Computed values

| formula | symmetry | case | functional | remark | result | lab value |
|---|---|---|---|---|---|---|
| Pb₂Pt | Fm3̄m, no. 225 | - | LDA+SOC | - | C44 13.59 GPa; Hill-averaged Poisson ratio 0.403; polycrystalline longitudinal elastic wave velocity vl 2.914 km s⁻¹; aggregate shear-wave velocity VS 1.177 km s⁻¹; Debye temperature from elastic constants 137.0 K | - |
| ordered Mg₂In₀.₅Ga₀.₅SbN₄ | Pm, no. 6 | - | DFT-PBEsol | doubtful | average high-frequency dielectric constant 5.976; polarization-averaged long-wavelength refractive index 2.445 | - |
| Ca₃O₆Sc₂ | I4/mmm, no. 139 | - | rigid-ion Morse (force field) | - | average volume per atom 14 Å³ per atom | - |
| ordered Mg₀.₂₅Hg₀.₇₅Te | P3m1, no. 156 | - | SCAN | doubtful: it includes the strain energy of another functional's geometry | enthalpy of formation -0.4 eV atom⁻¹ | - |
| wurtzite CdS | - | biaxial ε∥ = +1.5%, (112̄0) plane | DFT-PBEsol | - | energy relative to the unstrained structure 2.806 meV per atom; average in-plane stress (tensile positive) 1.240 GPa | - |
| NbWMo2 | P4/mmm | - | DFT-PBEsol | - | DOS within ~0.2 eV of EF 0.478 states/eV per atom; mean Fermi velocity ⟨vF⟩ 7.311 10⁵ m/s; Voigt–Reuss–Hill shear modulus 119.4 GPa; polycrystalline Young's modulus (Hill) 311.8 GPa; C11 417.9 GPa; C12 223.4 GPa | - |
| ReSb₄V | Cm, no. 8 | - | DFT-r2SCAN | - | average volume per atom 21 Å³ per atom | - |
| BaCu₂O₂ | I4₁/amd, no. 141 | at 6 GPa | TM | - | average volume per atom 15 Å³ per atom | BaCu2O2 (I41/amd) at ambient pressure: volume 16.48 Å³/atom (diffraction) |